Neutral interstitial Li in AuI4K5 (I4/mmm, tetragonal) (calculated in a cell of 30 atoms) was studied in PBEsol, where its theoretical max. energy gap near EF equals 2.847 eV and its theoretical ε(lowest unoccupied) − ε(highest occupied) equals 0.000 eV. MgBeSe2 (I-42d) was studied in PBEsol, where its theoretical max. energy gap near EF equals 2.596 eV and its theoretical ε(lowest unoccupied) − ε(highest occupied) equals 2.596 eV. Within sX-LDA, Zn on the Al site in Al2Mg2Se5 (P-3m1, trigonal) (1 in every 8 substituted) is found to have a theoretical max. energy gap near EF of 2.034 eV and a theoretical ε(lowest unoccupied) − ε(highest occupied) of 0.000 eV. Within GW (G0W0@r2SCAN), KTaO3 (C2/m) is found to have a theoretical max. energy gap near EF of 6.384 eV and a theoretical ε(lowest unoccupied) − ε(highest occupied) of 6.384 eV. Experiment gives KTaO3 (perovskite) a band gap of 3.5 eV (indirect). Within DD-r2SCANH, ordered Ga0.25Al0.75P0.5As0.5 (Amm2, orthorhombic) is found to have a theoretical max. energy gap near EF of 2.031 eV and a theoretical ε(lowest unoccupied) − ε(highest occupied) of 2.031 eV. N on the S site (site 1 of 6) in ordered Cd0.875Zn0.125S (Amm2, orthorhombic) (1 in every 16 substituted) was studied in LDA, where its theoretical max. energy gap near EF equals 0.733 eV and its theoretical ε(lowest unoccupied) − ε(highest occupied) equals 0.000 eV. Within r²SCAN, Al substituting for Ge in CoGeO3 (C2/c) (1 in 8) (remark: doubtful) is found to have a theoretical max. energy gap near EF of 1.015 eV and a theoretical ε(lowest unoccupied) − ε(highest occupied) of 0.000 eV. Al on the As site in enargite (AsCu3S4) (1 in every 4 substituted) was studied in MS-B86bl, where its theoretical max. energy gap near EF equals 1.131 eV and its theoretical ε(lowest unoccupied) − ε(highest occupied) equals 0.000 eV. Measurements on undoped AsCu3S4 (Pmn21) find a band gap of 1.24 eV. stannite CZTS was studied in HSE03, where its theoretical max. energy gap near EF equals 0.997 eV and its theoretical ε(lowest unoccupied) − ε(highest occupied) equals 0.997 eV. Within r2SCAN0, a neutral O interstitial in FeAs2O (Pmc21) (32-atom cell) is found to have a theoretical max. energy gap near EF of 2.241 eV, a theoretical ε(lowest unoccupied) − ε(highest occupied) of 2.241 eV, a total magnetization of the cell of 0.000 μB and a highest spin magnetic moment among all atomic sites of 3.466 μB. LiMnSb (P4/nmm, tetragonal) was studied in B3LYP, where its theoretical max. energy gap near EF equals 1.768 eV, its theoretical ε(lowest unoccupied) − ε(highest occupied) equals 1.768 eV and its highest spin magnetic moment among all atomic sites equals 4.399 μB. Within r²SCAN, Cl on the Se site (4-fold site) in Se4SnSr2 (Ama2, orthorhombic) (1 in every 16 substituted) is found to have a theoretical max. energy gap near EF of 1.355 eV and a theoretical ε(lowest unoccupied) − ε(highest occupied) of 0.000 eV.